First-principles data

Experiment gives unstrained HgS (cinnabar, P3121) a longitudinal speed of sound of 2.4 km/s and a transverse speed of sound of 1.27 km/s. Experiment gives unstrained HgS (phase not stated) a Debye temperature of 152 K (calorimetric, extrapolated to 0 K). β-mercury(II) sulfide (lattice fixed to that of CdS) was studied in Stillinger-Weber (force field), where its longitudinal speed of sound in a polycrystal equals 3.649 km/s, its transverse speed of sound in a polycrystal equals 1.766 km/s and its elastic Debye temperature equals 202.6 K. Experiment gives MnTe (hexagonal, P63/mmc) a longitudinal speed of sound of 3.32 km/s (306 K, in 40 kOe magnetic field), a transverse speed of sound of 1.73 km/s (321 K, in 40 kOe magnetic field) and a Debye temperature of 160 K. hexagonal manganese monotelluride [P63/mmc] was studied in LDA, where its longitudinal speed of sound in a polycrystal equals 3.618 km/s, its transverse speed of sound in a polycrystal equals 2.076 km/s and its elastic Debye temperature equals 246.8 K. cubic Pb2HfNbO6 [Fm-3m] was studied in MACE-MPA-0 (machine-learned potential), where its longitudinal speed of sound in a polycrystal equals 5.048 km/s, its transverse speed of sound in a polycrystal equals 2.414 km/s and its elastic Debye temperature equals 334.4 K. Heusler Ru2HfSn [Fm-3m] was studied in MACE-MPA-0 (machine-learned potential), where its longitudinal speed of sound in a polycrystal equals 5.372 km/s, its transverse speed of sound in a polycrystal equals 2.913 km/s and its elastic Debye temperature equals 380.5 K. monoclinic Ga7BP8 [Pm] was studied in PBEsol, where its longitudinal speed of sound in a polycrystal equals 6.408 km/s, its transverse speed of sound in a polycrystal equals 3.761 km/s and its elastic Debye temperature equals 466.7 K. monoclinic ordered Ga0.125Al0.875P [Pm] was studied in PBEsol, where its longitudinal speed of sound in a polycrystal equals 7.544 km/s, its transverse speed of sound in a polycrystal equals 4.175 km/s and its elastic Debye temperature equals 506.6 K. Within SevenNet-0 (machine-learned potential), cubic ThPb3 [Pm-3m] is found to have a longitudinal speed of sound in a polycrystal of 2.513 km/s, a transverse speed of sound in a polycrystal of 0.942 km/s and an elastic Debye temperature of 102.6 K. As measured, AgInTe2 (I-42d) has a Debye temperature of 156 K (calorimetric, low-temperature heat capacity). As measured, AgInTe2 (diamond-like, I-42d) has a longitudinal speed of sound of 3.159 km/s (ceramic, ultrasonic resonance interference) and a transverse speed of sound of 1.516 km/s (ceramic, ultrasonic resonance interference). Within r2SCAN, tetragonal silver indium ditelluride [P4/mmm] is found to have a longitudinal speed of sound in a polycrystal of 3.493 km/s, a transverse speed of sound in a polycrystal of 1.830 km/s and an elastic Debye temperature of 202.5 K. In the lab, GaP (F-43m) shows a longitudinal speed of sound of 6.3 km/s and a transverse speed of sound of 3.75 km/s. In the lab, GaP (sphalerite, F-43m) shows a Debye temperature of 446 K. rock-salt gallium monophosphide was studied in PBE, where its longitudinal speed of sound in a polycrystal equals 5.154 km/s, its transverse speed of sound in a polycrystal equals 2.528 km/s and its elastic Debye temperature equals 327.6 K. Within PET-OMAD-S (machine-learned potential), cubic MgCd2 [Fd-3m] is found to have a longitudinal speed of sound in a polycrystal of 3.401 km/s, a transverse speed of sound in a polycrystal of 1.541 km/s and an elastic Debye temperature of 185.8 K. Experimentally, Cu2O (Pn-3m) has a longitudinal speed of sound of 4.5 km/s (single crystal) and a Debye temperature of 188 K (cuprite, 298 K). Cu2O [Pn-3m] was studied in revPBE (remark: doubtful), where its longitudinal speed of sound in a polycrystal equals 3.832 km/s, its transverse speed of sound in a polycrystal equals 1.204 km/s and its elastic Debye temperature equals 171.1 K. Within MACE-MPA-0 (machine-learned potential), cubic Ti4C3N [Pm-3m] is found to have a longitudinal speed of sound in a polycrystal of 10.66 km/s, a transverse speed of sound in a polycrystal of 6.475 km/s and an elastic Debye temperature of 988.1 K. cubic BaCaHf2O6 [Fm-3m] was studied in SevenNet-0 (machine-learned potential), where its longitudinal speed of sound in a polycrystal equals 6.363 km/s, its transverse speed of sound in a polycrystal equals 3.651 km/s and its elastic Debye temperature equals 496.9 K. In experiments on Pd (Fm-3m), the longitudinal speed of sound is 4372 m/s (polycrystal, 293 K), the transverse speed of sound is 1932 m/s (polycrystal, 293 K) and the Debye temperature is 275 K (from elastic constants, elastic constants extrapolated to 0 K). Pd [Fm-3m] was studied in GFN1-xTB (tight binding), where its longitudinal speed of sound in a polycrystal equals 3.795 km/s, its transverse speed of sound in a polycrystal equals 0.855 km/s and its elastic Debye temperature equals 115.8 K. Within SevenNet-0 (machine-learned potential), cubic YCd3 [Fm-3m] is found to have a longitudinal speed of sound in a polycrystal of 2.983 km/s, a transverse speed of sound in a polycrystal of 1.132 km/s and an elastic Debye temperature of 133.8 K. cubic ZrRu3C [Pm-3m] was studied in PET-OMat-S (machine-learned potential), where its longitudinal speed of sound in a polycrystal equals 6.876 km/s, its transverse speed of sound in a polycrystal equals 4.064 km/s and its elastic Debye temperature equals 560.4 K.